Calculated properties

With HSE06, we obtain for GaSrB2S5O (#1) a theoretical band-gap energy of 0.00 eV.

With r²SCAN, we obtain for AlB2-type zirconium diboride a ρλ figure of merit for c-axis transport of 24.02 10⁻¹⁶ Ω m².

Calculations on Nb2Sc5O12 (#12) (-1.5% biaxial strain parallel to (100), zero out-of-plane strain) with PET-MAD-S 1.6 (machine-learned potential) (remark: without LO-TO splitting) yield a maximum zone-center phonon frequency (no LO-TO splitting) of 805 1/cm.

With vdW-DF-cx, we obtain for Ni3CoLa4Ca2 (#8) (remark: doubtful: it includes the strain energy of another functional's geometry) a mixing energy relative to CaLa2Ni2 and CaLa2Co2 in the Cmmm structure of -6.833 meV per atom.

With PET-OMAD-S (machine-learned potential), we obtain for Sn2Ti3Zr3Si (#189) a minimum optical phonon frequency ω_min at the Γ point (imaginary modes negative) of 112.2 1/cm.

With SevenNet-l3i5 (machine-learned potential), we obtain for YCo2P2 (I4/mmm) (-1.6% biaxial strain in the (100) plane) a V/N of 13.7 Å^3/atom.

Calculations on CuAlS2 (copper aluminum sulfide) (#115) (pressure: 9 GPa) with AM05 yield a V/N of 16.9 Å^3/atom. As measured, CuAlS2 (I-42d) at ambient pressure has a volume of 18.38 Å³/atom (diffraction).

Calculations on Al2Nb3Ti3C4 (#164) with optB88-vdW yield a V/N of 13.2 Å^3/atom.